First-principles data

Within PBEsol, EuHg [R-3m, no. 166] is found to have an E_f of -0.42 eV per atom.
PuB12 (plutonium dodecaboride) [Fm-3m, no. 225] was studied in r2SCAN, where its cell volume per atom equals 8.0 Å^3/atom.
Within r2SCAN, Ru3Ir4Co [Amm2, no. 38] (-1.5% uniaxial strain along [100]) is found to have a D(E) averaged from about 0.2 eV below to about 0.2 eV above EF of 1.001 states/eV per atom, a total energy per atom referenced to zero strain of 4.071 meV atom⁻¹ and a uniaxial tensile stress (negative in compression) of -6.685 GPa.
Within r2SCAN, WCoNi2Al4 [P4/mmm] is found to have a D(E) averaged from about 0.2 eV below to about 0.2 eV above EF of 0.360 states/eV per atom, a degree of spin polarisation around EF of -3.46 % and a largest on-site spin moment of 1.335 Bohr magnetons.
TiAgB [P-3m1, no. 164] was studied in r2SCAN, where its D_calc equals 7.008 g cm⁻³, its mean nearest-neighbour (NN) spacing equals 2.314 Å, its unit-cell edge length a equals 3.011 Å, its lattice parameter c equals 10.05 Å and its average distance from the Ag site to its 12 nearest neighbors equals 2.956 Å.
Ca2CrO3Cl [P4/nmm, no. 129] was studied in r²SCAN+rVV10, where its lowest zone-center optical phonon frequency (negative if imaginary) equals 59.39 cm⁻¹.
KTlAu2I4 [I222, no. 23] was studied in r2SCAN, where its E_f equals -0.77 eV per atom.
Within r²SCAN+rVV10+SOC, Rh2NiCuAl4 [Amm2, no. 38] (at 10 GPa) is found to have a D(E) averaged from about 0.2 eV below to about 0.2 eV above EF of 0.350 states/eV per atom.
LiIrGe2O6 [R3] was studied in HISS, where its theoretical band gap equals 3.16 eV.
Fe2AsBr [R3m] was studied in MACE-MPA-0 (machine-learned potential) (remark: not the ground state; doubtful: it relaxed to a cell whose proportions differ from the given one's by over 8%), where its E_f equals 0.22 eV per atom.
ordered Cd0.2Mg0.8Se0.6Te0.4 [Cm, no. 8] was studied in r2SCAN, where its cell volume per atom equals 29.4 Å^3/atom.
Within PBEsol, CsSnBiBr6 [P312, no. 149] (remark: without LO-TO splitting) is found to have a top zone-centre optical mode of 157 cm⁻¹.
Within SevenNet-l3i5 (machine-learned potential), CaInI3 [P21/m, no. 11] (remark: doubtful: it includes the strain energy of another functional's geometry) is found to have an E_f of -1.25 eV per atom.
In experiments on unstrained C18H14N2S4 (P21/c), the volume is 11.28 Å³/atom (295 K, diffraction). Within r²SCAN+D4, C18H14N2S4 [P21/c, no. 14] (-0.5% biaxial strain in the (100) plane) is found to have a cell volume per atom of 11.0 Å^3/atom.
B4P3As [I-42m, no. 121] was studied in GFN1-xTB (tight binding), where its bulk modulus equals 159 GPa.
Within PBEsol, La2Ni3 [Cmce] (+2% uniaxial strain along [001], other dimensions held) is found to have a theoretical band gap of 0.00 eV.
MnH2 (manganese dihydride) [Pbcn, no. 60] (on the lattice of MgH2) was studied in PET-OMat-S (machine-learned potential), where its G_VRH equals 13.66 GPa, its Hill-averaged Young's modulus equals 13.77 GPa, its ν_VRH equals -0.496, its longitudinal acoustic velocity (polycrystalline average) equals 2.555 km/s, its speed of sound (shear waves, polycrystal) equals 2.085 km/s and its Debye temperature derived from elastic moduli equals 304.1 K.
Within M05-2X, ordered In0.75Ga0.25P0.75As0.25 [P3m1, no. 156] is found to have a theoretical band gap of 3.00 eV.
Within LDA, BaSr2MgTe4 [Imma, no. 74] (remark: doubtful: it includes the strain energy of another functional's geometry) is found to have a configurational energy relative to the ordered P2/m structure containing 46% unlike pairs of 0.04 meV atom⁻¹.
CrFe2AuN [P4/mmm, no. 123] was studied in LAK, where its magnetic moment per atom equals 1.92 Bohr magnetons per atom.
Within PBEsol, V2WSi6 [C222, no. 21] (-1% uniaxial strain along [001]) is found to have a cell volume per atom of 12.7 Å^3/atom.
Fe6AlGe2 [P-62m, no. 189] was studied in MACE-MPA-0 (machine-learned potential), where its stiffness matrix element C44 equals 44.59 GPa, its ν_VRH equals 0.392, its longitudinal acoustic velocity (polycrystalline average) equals 5.138 km/s, its speed of sound (shear waves, polycrystal) equals 2.164 km/s and its Debye temperature derived from elastic moduli equals 313.8 K.
Cu10AlCo [P-62m, no. 189] was studied in optB86b-vdW+SOC, where its magnetic moment per atom equals 0.11 Bohr magnetons per atom.
Within SevenNet-l3i5 (machine-learned potential), Ga4AlN2As3 [R3m, no. 160] is found to have a bulk modulus of 75 GPa.